Simulation summary

Task: estimate the PBEsol result for the Mg5 P4 Sr1 (11-20) surface [P-3m1] (slab thickness = 4.2 Å).
Answer: ionization energy 4.4 eV

As measured, InP (P63mc) has a band gap of 1.42 eV (nanostructure, 300 K, photoluminescence).
Task: estimate the r2SCAN result for the Mo_{In} defect in wurtzite indium monophosphide (sublattice concentration 1/18).
Answer: calculated maximum gap around the Fermi energy 0.331 eV and calculated energy separation between the highest filled and lowest empty states 0.000 eV

Task: estimate the PBEsol result for the Pd1 V4 (100) surface [Fmmm] (slab thickness = 7.7 Å).
Answer: surface energy σ 2.6 J/m^2

Task: estimate the r2SCAN result for a neutral Nb-on-Ti antisite in TiNbFe4 [F-43m] (24-atom cell) (remark: doubtful).
Answer: near-Fermi-level density of states (DOS, window half-width ≈ 0.4 eV) 0.887 states/eV per atom, spin polarisation of the electronic states near the Fermi level 10.45 %, total spin moment m_s of the cell 31.22 μB and largest local magnetic moment (spin contribution) 2.477 μB

Q: What does HISS give for the (100) surface of YbCu2Si2 [I4/mmm] (5.9 Å film) (remark: doubtful: it includes the strain energy of another functional's geometry)?
A: The surface energy σ is 1.5 J/m^2.

Q: What does PBEsol give for the V_{Sc}× defect in C3 N6 Sc2 [C2/m] (supercell of 33 atoms)?
A: The total spin moment m_s of the cell is 2.946 μB and the largest local magnetic moment (spin contribution) is 0.163 μB.

Q: What does r2SCAN give for the Nb4 Pt1 (001) surface [C2/m] (slab thickness = 8.2 Å)?
A: The surface energy σ is 2.4 J/m^2.

Task: estimate the DD-PBE0 result for the V_{B}× defect in B6 Ba2 O12 Pb1 [R-3] (supercell of 42 atoms).
Answer: calculated maximum gap around the Fermi energy 4.069 eV, calculated energy separation between the highest filled and lowest empty states 4.069 eV, total spin moment m_s of the cell 1 μB and largest local magnetic moment (spin contribution) 0.594 μB

Task: estimate the r2SCAN+SOC result for the In1 S2 Se2 Ta2 (100) surface [Imm2] (slab thickness = 5.1 Å) (remark: doubtful: it includes the strain energy of another functional's geometry).
Answer: surface energy σ 0.9 J/m^2

Q: What does HSE06 give for the (001) surface of VSnS4 [P21/c] (6.2 Å film)?
A: The largest local magnetic moment (spin contribution) is 1.144 μB.

Task: estimate the r2SCAN+SOC result for the Ge2 Nb1 Sc2 Ti1 (001) surface [P-4m2] (slab thickness = 7.3 Å).
Answer: near-Fermi-level density of states (DOS, window half-width ≈ 0.2 eV) 0.504 states/eV per atom

Task: estimate the SevenNet-0 (machine-learned potential) result for the Bi_{Sn} defect in Pb5 S5 Se1 Sn1 [P3m1] (sublattice concentration 1/4).
Answer: substitution energy 0.2 eV